formula & space group & method & formation energy [eV atom⁻¹] & experiment \\
\hline
HfSiO4 & I41/amd & r2SCAN & -3.47 & formation enthalpy = -3.5422 eV/atom (hafnon (zircon structure), 298 K, drop solution calorimetry) \\
SnHgF$_{6}$ & R$\bar{3}$ & r2SCAN+rVV10 & -2.33 & - \\
ordered BiBr$_{0.5}$Cl$_{0.5}$ & Cm & optB86b-vdW & -0.60 & - \\
SbClF2 & P21/m & r2SCAN+D3 & -1.99 & - \\
NiLaAsO & P4/nmm & r2SCAN & -2.05 & - \\
Cu$_{7}$K$_{2}$Te$_{6}$ & R32 & r2SCAN+rVV10 & -0.30 & - \\
α-UO3 & P-3m1 & r2SCAN+rVV10 & -3.20 & UO3 (orthorhombic): formation enthalpy = -1223.8 kJ/mol (298 K) \\
Li$_{7}$C$_{3}$N$_{9}$ & P$\bar{1}$ & r2SCAN & -0.62 & - \\
Pb$_{2}$NaSbTe$_{4}$ & Cm & r2SCAN+rVV10 & -0.50 & - \\
IrLa$_{2}$As & R$\bar{3}$m & r2SCAN+rVV10 & -1.14 & - \\
pyrochlore Mn$_{2}$Tl$_{2}$O$_{7}$ & - & HSE06 & -1.16 & - \\
Ta$_{3}$HfC$_{4}$ & Pm$\bar{3}$m & r2SCAN & -0.80 & - \\
PdPtP4 & P21/c & r2SCAN+rVV10 & -0.62 & - \\
L21 InAu$_{2}$La & - & r2SCAN & -0.76 & - \\
Mo$_{3}$Cs$_{2}$O$_{10}$ & C2/c & r2SCAN & -2.22 & formation enthalpy = -3077 kJ/mol (monoclinic, powder, 298.15 K, solution calorimetry) \\
Ti$_{2}$SiH & I4/mcm & r2SCAN & -0.76 & - \\